Crystal	Symmetry	System	Functional	Remark	Result	experiment
MgSc2S3	P-3m1	-	r²SCAN	-	V/N 17.7 Å3/atom	-
Sr3As4	Fdd2	temperature: 900, carriers: holes, doping: 19	AMSET, without screening, in r2SCAN with spin-orbit coupling	-	AMSET-calculated hole mobility μh at 900 K 2 cm²/(V s); Seebeck coefficient calculated with AMSET at 900 K and a hole concentration of 10¹⁹ cm⁻³ 547 μV/K; maximum p-type power factor at 900 K from AMSET 5.4 μW/(cm K²)	-
Ba8In2Ga	P-1	-	r²SCAN	-	net magnetization 0.09 Bohr magnetons per atom	-
V7Pd	Im-3m	-	r²SCAN	-	formation enthalpy -0.06 eV/atom	-
AsTe2Se6	C2/m	-	isotropic Eliashberg theory in PBEsol	-	superconducting critical temperature Tc from the isotropic Eliashberg equations 1.0 K	-
delafossite-type NdCuO2(01-12) surface	-	-	r²SCAN	4f levels left out	ionization energy 4.36 eV	-
2H-copper aluminum oxide	-	-	r²SCAN	-	r2SCAN phonon thermal conductivity in the a direction at 300 K from Boltzmann transport theory 55.45 W/m-K; phonon thermal conductivity along b at 300 K from r²SCAN Boltzmann transport calculations 55.45 W/m-K; κph ∥ c (300 K, BTE, r2SCAN) 78.49 W/m-K; κ-weighted median phonon MFP (r2SCAN, BTE, 300 K) 77.8 nm; average LTC at 300 K excluding isotope scattering, from r2SCAN Boltzmann transport calculations 64.14 W/m-K; four-phonon contribution to the total scattering rate of heat-carrying phonons at 300 K (BTE, r2SCAN) 7.4 %	CuAlO2 (delafossite, R-3m): thermal conductivity = 3.5 W/(m K) (298 K, bulk material)
Sc3GaO6	R-3	-	Boltzmann equation in the hybrid HSE06	-	proportion of lattice thermal conductivity due to interband phonon tunnelling at 300 K (Boltzmann transport, HSE06) 7.00 %; lattice thermal conductivity anisotropy ratio κ_max/κ_min at 300 K (BTE, HSE06) 1.08; HSE06 Boltzmann-transport lattice thermal conductivity κl along the poorest-conducting direction at 300 K 11.68 W/m-K; mean ratio of phonon linewidth to phonon frequency at 300 K from the Boltzmann equation with HSE06 force constants 1.60 %; HSE06 lattice thermal conductivity κ_lat at 300 K, averaged over x, y and z 12.3 W/m-K	-
Dy3P2Se	P-3m1	-	r²SCAN	-	ρ_calc 7.55 g/cm³; decomposition energy (negative if stable) -7 meV per atom; electronic DOS g(EF) 0.20 per eV per atom	-
LiCuIn2Se4	I-4	-	HSE06 with spin-orbit coupling	-	electron density-of-states effective mass on the n side 0.20 m0; calculated excess of the smallest direct bandgap over the fundamental bandgap 0.00 eV	-
D8₈ Mn5Si3	-	-	r²SCAN	-	V/N 12.6 Å3/atom	volume = 12.44 Å³/atom (diffraction)
RbAu5	P6/mmm	-	r²SCAN	-	net magnetization 0.00 Bohr magnetons per atom	-
Mg3ZnO4	Pmn21	-	HSE	-	formation enthalpy -2.42 eV/atom	-
orthorhombic copper zinc silicon sulfide	-	-	r²SCAN	-	calculated Eg^dir 1.79 eV	smallest direct gap = 3.32 eV (wurtz-stannite, 300 K)
Ca2Ir2Si	C2/c	-	Ziman's formula (on r2SCAN's electron-phonon coupling, with PBEsol's spin-orbit correction)	-	temperature coefficient of the phonon-limited resistivity at 300 K (r2SCAN, with any spin-orbit correction) 0.375 % per K	-
Ba4FeIrO8	Cmmm	-	r²SCAN	-	K0 103 GPa	-
CuZn2AlSe4	I-42m	-	a fit to the RPA's screening (on r2SCAN's bands)	-	inverse screening length 1.22 Å⁻¹	-
SrAl2S4	Cccm	-	r²SCAN	-	K0 40 GPa	-
mercurous tungstate	C2/c	gap: G0W0, wavelength: 589, thickness: 500	r2SCAN with independent particles and G0W0's gap, where absorption reaches 1 per μm	by direct transitions alone, 0.16 eV above the indirect gap	photon energy at which the absorption coefficient reaches 1 μm⁻¹ 3.59 eV	-
LiAlSe2	I-42d	-	HSE	-	calculated Eg^dir 3.97 eV; calculated band gap in the presence of spin-orbit coupling 3.87 eV	LiAlSe2 (Pna21): band gap = 3.6 eV (powder, optical band gap)
Fe5B2(310) surface	C2/c	-	r2SCAN+rVV10	-	workfunction 4.62 eV	-
CuCdAlTe3	Cc	-	r²SCAN	-	ρ_calc 5.44 g/cm³; decomposition energy (negative if stable) 18 meV per atom; cohesive energy per atom 3.02 eV/atom	-
Sc2IrO6	P42/mnm	temperature: 300	Boltzmann equation in PET-OMat, on a structure that the potential relaxed and DFT didn't	without scattering by spins	direction-averaged lattice thermal conductivity at 300 K from the phonon BTE with a machine-learning interatomic potential 10.84 W/m-K; phonon thermal conductivity in the direction of highest conductivity at 300 K from Boltzmann transport calculations with an ML potential 11.51 W/m-K; Boltzmann-transport lattice thermal conductivity κl along the poorest-conducting direction at 300 K from a machine-learned force field 10.51 W/m-K; lattice thermal conductivity anisotropy ratio κ_max/κ_min at 300 K (BTE, machine-learned potential) 1.09; κL,avg (300 K, isotopically pure, BTE, MLIP) 10.86 W/m-K; a-axis lattice thermal conductivity at 300 K (BTE, machine-learned potential) 10.51 W/m-K	-
Pt5Ag7	P-3m1	-	r2SCAN+D4	-	ρ_calc 14.98 g/cm³; decomposition energy (negative if stable) 2 meV per atom; electronic DOS g(EF) 0.37 per eV per atom	-